When β-BeO (uniaxial strain ε = -2% along [110]) is calculated with PBEsol, the V/N is 7.0 Å³ per atom. Experimentally, unstrained BeO (P42/mnm) has a volume of 6.97 Å³/atom (diffraction).
When FeCo3Pt2 in P2/m is calculated with AM05, the magnetic moment is 1.41 Bohr magnetons per atom.
When NiCuCa2Ge2 in P-4m2, No. 115 is calculated with r²SCAN, the bulk resistivity × MFP, c direction is 54.50 10⁻¹⁶ Ω m².
We ran PBEsol on Ta3Nb4 in I4/mmm (+1.5% biaxial strain in the (110) plane, other dimensions held) and found that its lowest Γ-point phonon frequency excluding acoustic modes (imaginary reported as negative) is 35.98 cm⁻¹.